First-principles data

compound; space group; system; method; remark; result; lab value
D022 Pd3Nb; -; Cd replacing Pd (site 1 of 2), on 1 of 27 sublattice sites; PBEsol; -; energy of substitution 0.78 eV; -
monoclinic ZrHf3S5Te3; Pm, monoclinic; neutral Te vacancy (next to 1 Hf and 2 Zr), 24 atoms per supercell; LDA; doubtful: the moment doesn't fit the electron count, so bands are partly filled on this k-mesh; "total magnetization of the cell 0.780 μB; maximum local spin moment 0.113 μB"; -
tetragonal Co7FeNb8Si8; P-4m2, tetragonal; far configuration; r2SCAN; -; "total magnetization of the cell 2 μB; maximum local spin moment 1.149 μB; pair interaction energy E_int (negative values indicate attraction) -0.145 eV"; -
CaIn2SnTe4; P2/m; Pb substituting for In (site 2 of 2), 1 in 8; rev-vdW-DF2; -; density of electronic states g(E) within roughly 0.4 eV on either side of the Fermi level 0.411 states/eV per atom; -
cubic In7Ir3; Im-3m, cubic; neutral In interstitial, 40 atoms per supercell; HSE06; -; maximum local spin moment 0.056 μB; -
monoclinic RhCoAs2; P21/m, monoclinic; (010) surface, 5.3 Å slab; WC; doubtful: it includes the strain energy of another functional's geometry; γ_surf 1.42 J/m^2; -
rhombohedral Zn7Ta6; R-3m, rhombohedral; (10-11) surface, 8.5 Å slab; r2SCAN+SOC; doubtful: it includes the strain energy of another functional's geometry; γ_surf 2.59 J/m^2; -
tetragonal Sn4Au3Ba2Ge; P-4m2, tetragonal; -; TM; -; density of electronic states g(E) within roughly 0.4 eV on either side of the Fermi level 0.381 states/eV per atom; -
monoclinic HgPdTl2Cl6; C2/m, monoclinic; -; HSE12s; -; "computed direct band gap 3.337 eV; hole effective mass (harmonic mean over directions) 1.546 m_e"; -
hexagonal GaHf4AsN2; P-6m2, hexagonal; (11-20) surface, 6.6 Å slab; r2SCAN; -; "avg. NN distance rNN 2.272 Å; height difference between the highest and lowest nuclei in the film 5.817 Å; shortest interatomic distance 2.104 Å"; -
CsVMo2O8; P-3m1; (10-10) surface, 4.9 Å film; r2SCAN; -; VBM depth below vacuum 5.49 eV; -
cubic NiIr7; Fm-3m, cubic; Pt replacing Ni, on 1 of 4 sublattice sites; PBEsol; -; "lattice parameter a 7.618 Å; ⟨d⟩ from the doped site to its 12 NNs 2.721 Å; volume change per atom 0.649 %"; -
YPd5Al2; I4/mmm; -; BEEF-vdW; doubtful: it includes the strain energy of another functional's geometry; ΔEf -0.91 eV/atom; -
cubic Fe13Ge3; Pm-3m, cubic; Li replacing Fe (site 2 of 4), on 1 of 26 sublattice sites; r2SCAN; -; "lattice parameter a 5.764 Å; ⟨d⟩ from the doped site to its 8 NNs 2.464 Å; volume change per atom -0.285 %"; -
D019 Ti3Sn; P63/mmc; Pt substituting for Sn, 1 in 6; r2SCAN; -; "lattice parameter a 5.829 Å; unit-cell parameter c 4.768 Å; ⟨d⟩ from the doped site to its 12 NNs 2.877 Å; volume change per atom -1.639 %"; -
orthorhombic CuV12Ge3; Pmmm, orthorhombic; neutral Cu-on-vanadium antisite (site 3 of 5), relative to the pure elements, supercell of 32 atoms; HSE06; doubtful: it includes the strain energy of another functional's geometry; formation energy 0.62 eV; -
Mg3MnO4; I4/mmm; (100) surface, 8.5 Å film; BEEF-vdW; not the ground state; maximum local spin moment 4.452 μB; -
MgCu2O3; Pmmn; Fe substituting for Mg, 1 in 8; r2SCAN; doubtful: the cells may be in different spin or electronic states, so their differences needn't come from the stated change; density of electronic states g(E) within roughly 0.4 eV on either side of the Fermi level 0.121 states/eV per atom; -
HfZrSnS6; R3; sheet, 2 layers; HSE12; -; computed direct band gap 2.248 eV; -
zircon-type VScO4; -; Se replacing vanadium, on 1 of 6 sublattice sites; r2SCAN; -; "computed largest gap near EF 2.165 eV; computed energy gap between occupied and unoccupied states 0.147 eV"; undoped VScO4 (I41/amd): optical gap 3.49 eV (77 K, lowest band of the luminescence excitation spectrum)
hexagonal ZrHfCTe; P63mc, hexagonal; P replacing Te, on 1 of 8 sublattice sites; r2SCAN; -; energy of substitution -0.63 eV; -
rhombohedral Mn3RhTe8; R-3m, rhombohedral; two-dimensional crystal, 1L; r2SCAN+rVV10; -; workfunction 4.96 eV; -
InAl2B3N6; Cm; neutral N vacancy (site 1 of 6), 36-atom cell; WC; doubtful: the moment doesn't fit the electron count, so bands are partly filled on this k-mesh; "total magnetization of the cell 0.852 μB; maximum local spin moment 0.054 μB"; -
trigonal AlIn3Sc2N6; P31m, trigonal; P replacing N (next to 3 In and 1 Sc), on 1 of 18 sublattice sites; PET-OMat-S+D3(BJ) (machine-learned potential); -; energy of substitution 1.56 eV; -